DFT results

In experiments on unstrained NaCrSe2 (R-3m), the ordered moment is 2.36 μB (for Cr, powder neutron diffraction). We ran r²SCAN on NaCrSe2 [R-3m] (+2% biaxial strain in the (0001) plane) and found that its highest spin moment of any atom is 3.213 μ_B, its total energy per atom referenced to zero strain is 6.169 meV per atom and its ⟨σ_∥⟩ (tension positive) is 2.383 GPa. When Ba3Cr2O8 [R-3m] is calculated with r²SCAN, the highest spin moment of any atom is 0.996 μ_B. We ran r²SCAN on cubic Mn₃Co₄AgO₁₂ [No. 204] and found that its highest spin moment of any atom is 3.750 μ_B. We ran HSE03 on triclinic V₃WO₈ [No. 1] and found that its highest spin moment of any atom is 1.451 μ_B. We ran GGA-PBE on orthorhombic ScVSi [No. 62] and found that its highest spin moment of any atom is 0.000 μ_B. When NaFeW2O8 (P2/c) is measured, the ordered moment is 4.5 μB (single crystal, for Fe, 1.6 K, single-crystal neutron diffraction). When monoclinic NaFeW₂O₈ [No. 13] is calculated with PBE+U, the highest spin moment of any atom is 4.320 μ_B. We ran SCAN on rhombohedral CoZnO₂ [No. 166] (C2/m before relaxation) and found that its highest spin moment of any atom is 2.659 μ_B. We ran PBE+U on hexagonal Mg₂GdPtCd₂ [No. 189] and found that its highest spin moment of any atom is 6.970 μ_B. We ran GGA-PBE on cubic V₆Mn₁₆Rh₇ [No. 225] and found that its highest spin moment of any atom is 3.100 μ_B. When monoclinic Li₄ScMn₃O₈ [No. 12] is calculated with PBE+U, the highest spin moment of any atom is 3.840 μ_B. When a two-dimensional structure of CuCl₂ is calculated with GGA-PBE, the highest spin moment of any atom is 0.058 μ_B. We ran PBE+U on hexagonal Gd₃FeGaS₇ [No. 173] and found that its highest spin moment of any atom is 6.870 μ_B. When monoclinic MnFeV₂O₇ [No. 5] is calculated with GGA-PBE, the highest spin moment of any atom is 3.832 μ_B. When a two-dimensional structure of VCrCl₆ (+0.5% in-plane uniaxial strain perpendicular to the shortest lattice vector) is calculated with GGA-PBEsol, the highest spin moment of any atom is 2.862 μ_B. We ran r²SCAN on monoclinic Cs₂Rb₂Cr₂O₅ [No. 15] and found that its highest spin moment of any atom is 2.630 μ_B. In the lab, Nd2Hf2O7 (Fd-3m) shows an ordered moment of 0.62 μB (pyrochlore, powder, for Nd, 0.1 K, neutron diffraction). We ran B3LYP+D3(BJ)-ATM on Nd₂Hf₂O₇ pyrochlore and found that its highest spin moment of any atom is 2.892 μ_B. When rhombohedral Bi₂FeAlO₆ [No. 146] is calculated with LDA, the highest spin moment of any atom is 4.087 μ_B. When orthorhombic PtCr₂O₄ [No. 74] is calculated with r²SCAN, the highest spin moment of any atom is 3.680 μ_B. When hexagonal Lu₃Ni₈Al [No. 194] is calculated with GGA-PBE, the highest spin moment of any atom is 0.000 μ_B. When tetragonal K₂CoPtF₆ [No. 123] is calculated with r²SCAN, the highest spin moment of any atom is 2.710 μ_B. When hexagonal SmCo₂Al₃ [No. 191] (biaxially strained by +1% in the (0001) plane) is calculated with WC, the highest spin moment of any atom is 5.541 μ_B. In experiments on Ba2MnMoO6 (Fm-3m), the ordered moment is 3.87 μB (for Mn, 1.5 K, neutron powder diffraction). When cubic Ba₂MnMoO₆ [No. 225] is calculated with HSE, the highest spin moment of any atom is 4.441 μ_B. We ran r2SCAN+rVV10 on Ni2Cu2N [P4/mmm] (+1.6% uniaxial strain along [110], other dimensions held) and found that its highest spin moment of any atom is 0.558 μ_B. We ran GGA-PBEsol on Gd2CuO4 [I4/mmm] and found that its highest spin moment of any atom is 6.897 μ_B.